{"formula": "SnGe₂Se₂Te", "sg": "P3m1, No. 156", "case": "(112̄0) slab, slab thickness = 6.2 Å", "xc": "HSEsol", "electron affinity χ [eV]": 4.24}
{"formula": "KSbO3", "sg": "R-3", "case": "(11-20) surface, 5.5 Å film", "xc": "PBE+D3(BJ)", "electron affinity χ [eV]": 3.58}
{"formula": "rhombohedral lanthanum oxide fluoride", "sg": "R3̄m, No. 166", "case": "(0001) slab, slab thickness = 20.1 Å", "xc": "DFT-r2SCAN", "E_vac − E_VBM [eV]": 5.79}
{"formula": "TiSi3O8", "sg": "P-4", "xc": "DFT-r2SCAN", "remark": "doubtful: it includes the strain energy of another functional's geometry", "mixing enthalpy with respect to I4̄2d SiO₂ and I4̄2d TiO₂ [meV per atom]": 21.53}
{"formula": "ZrTiSi2", "sg": "Pmc21", "case": "(010) surface, 10.4 Å film", "xc": "DFT (LDA)", "remark": "doubtful: it includes the strain energy of another functional's geometry", "γ_surf [J/m^2]": 2.65}
{"formula": "K2PdC2", "sg": "P-3m1", "case": "(11-20) surface, 5.2 Å film", "xc": "PET-OMat-S (machine-learned potential)", "γ_surf [J/m^2]": 0.24}
{"formula": "Si3CGe2", "sg": "P3m1", "xc": "DFT (LDA)", "density of states N(E) averaged over approximately EF ± 0.4 eV [states/eV per atom]": 0.148}
{"formula": "Ru₄Nb₃Ta", "case": "(010)-oriented film, around 12 Å in thickness, indices relative to the ordered structure's axes, outermost Nb exchanged for V", "xc": "rev-vdW-DF2", "workfunction [eV]": 4.90}
{"formula": "AlCl3", "sg": "C2/m", "case": "sheet, 1 layer", "xc": "r2SCAN+D3(BJ)", "E_vac − E_VBM [eV]": 8.29}
{"formula": "zinc tin antimonide (ZnSnSb₂)", "sg": "Fdd2, No. 43", "xc": "rSCAN", "remark": "doubtful: the gap is so narrow that the bands may be crossed or inverted", "theoretical bandgap energy [eV]": 0.14, "experiment": "ZnSnSb2 (I-42d): band gap 0.4 eV"}
{"formula": "NiAs-type chromium monoantimonide", "case": "(101̄0) slab, slab thickness = 13.7 Å", "xc": "DFT-PBEsol", "γ_surf [J/m^2]": 1.17}
{"formula": "WZrC₂", "sg": "P6̄m2, No. 187", "case": "(112̄0) slab, slab thickness = 9.1 Å", "xc": "DFT-PBE", "remark": "doubtful: it includes the strain energy of another functional's geometry", "γ_surf [J/m^2]": 2.45}
{"formula": "zirconium dodecaboride (ZrB₁₂)", "sg": "Fm3̄m, No. 225", "case": "(001) slab, slab thickness = 7.4 Å", "xc": "DFT-r2SCAN", "workfunction [eV]": 5.44}
{"formula": "MnCdSe₂", "sg": "Cm, No. 8", "case": "substitutional P impurity at the Se site (next to 3 Cd and 1 Mn), site fraction 1/16", "xc": "DFT-r2SCAN", "substitution energy [eV]": 2.07}
{"formula": "CoAg", "sg": "P4/mmm", "xc": "DFT-r2SCAN", "density of states N(E) averaged over approximately EF ± 0.4 eV [states/eV per atom]": 0.576, "spin polarization near the Fermi level [%]": -53.68, "largest atomic spin magnetic moment [Bohr magnetons]": 2.051}
{"formula": "sudburyite (palladium monoantimonide)", "case": "(101̄0) slab, slab thickness = 10.6 Å", "xc": "MACE-MPA-0 (machine-learned potential)", "γ_surf [J/m^2]": 0.57}
{"formula": "Pb2F2ClBr", "sg": "P4mm", "case": "neutral O interstitial, 24-atom cell", "xc": "DFT-PBEsol", "max. displacement of host atoms [Å]": 0.745}
{"formula": "rhombohedral LaAlO3", "sg": "R-3c", "case": "Cd substituting for Al, 1 in 8", "xc": "SCAN", "remark": "doubtful: it includes the strain energy of another functional's geometry", "substitution energy [eV]": 9.04}
{"formula": "MnK₂Te₂", "sg": "Ibam, No. 72", "xc": "DFT-PBE", "theoretical bandgap energy [eV]": 0.85}
{"formula": "Au₂Y₃", "sg": "P4/mbm, No. 127", "case": "(100) slab, slab thickness = 12.1 Å", "xc": "DFT-PBEsol", "theoretical bandgap energy [eV]": 0.00}
{"formula": "wurtzite InSb", "sg": "P63mc", "case": "(10-10) surface, 11.9 Å film", "xc": "WC", "remark": "doubtful: it includes the strain energy of another functional's geometry", "γ_surf [J/m^2]": 0.40}
{"formula": "ZnMgO₂", "sg": "P4̄m2, No. 115", "case": "substitutional Ag impurity at the Mg site, site fraction 1/8", "xc": "MACE-MPA-0+D3(BJ) (machine-learned potential)", "substitution energy [eV]": 5.84}
{"formula": "LiSbSe₂", "sg": "R3̄m, No. 166", "xc": "DFT-PBEsol", "lattice parameter along the a axis [Å]": 4.006, "cell length c [Å]": 19.34}
{"formula": "PbTi₃", "sg": "P6₃/mmc, No. 194", "case": "(0001) slab, slab thickness = 9.5 Å", "xc": "DFT (LDA)", "theoretical bandgap energy [eV]": 0.00}
{"formula": "muriate of potash (KCl)", "case": "(001) slab, slab thickness = 9.4 Å", "xc": "PBE+D3", "remark": "doubtful: it includes the strain energy of another functional's geometry", "γ_surf [J/m^2]": 0.23, "experiment": "surface energy 0.11 J/m² (single crystal, (001) face, 298 K, in air, cleavage)"}
{"formula": "CaCl2", "sg": "Fm-3m", "case": "(111) surface, 15.3 Å film", "xc": "DFT-r2SCAN", "γ_surf [J/m^2]": 0.21}
{"formula": "TiVCN", "sg": "R3m, No. 160", "case": "(112̄0) slab, slab thickness = 4.4 Å", "xc": "DFT-PBEsol", "average nearest-neighbor distance [Å]": 1.988, "vertical distance between the film's topmost and bottommost nuclei [Å]": 3.061, "minimum interatomic distance [Å]": 1.929}
{"formula": "SnGeO₄", "sg": "I4̄m2, No. 119", "case": "(100) slab, slab thickness = 7.8 Å", "xc": "DFT-r2SCAN", "E_vac − E_VBM [eV]": 7.02}
{"formula": "hexagonal-diamond germanium", "case": "(0001) slab, 13.4 Å film with H-terminated surfaces", "xc": "DFT-HSE06", "theoretical bandgap energy [eV]": 0.60}
{"formula": "Al₃NPAs", "sg": "P3m1, No. 156", "case": "(112̄0) slab, slab thickness = 3.7 Å", "xc": "WC", "E_vac − E_VBM [eV]": 5.56}
{"formula": "BaSi₆N₈O", "sg": "Imm2, No. 44", "case": "neutral missing Si atom (next to 3 N and 1 O), periodic cell with 32 atoms", "xc": "DFT-r2SCAN", "remark": "doubtful: two programs disagree under PBEsol", "largest atomic spin magnetic moment [Bohr magnetons]": 0.705}
{"formula": "MoWO₅", "sg": "Amm2, No. 38", "case": "(010) slab, slab thickness = 7.5 Å", "xc": "DFT-r2SCAN", "remark": "doubtful", "density of states N(E) averaged over approximately EF ± 0.2 eV [states/eV per atom]": 0.287}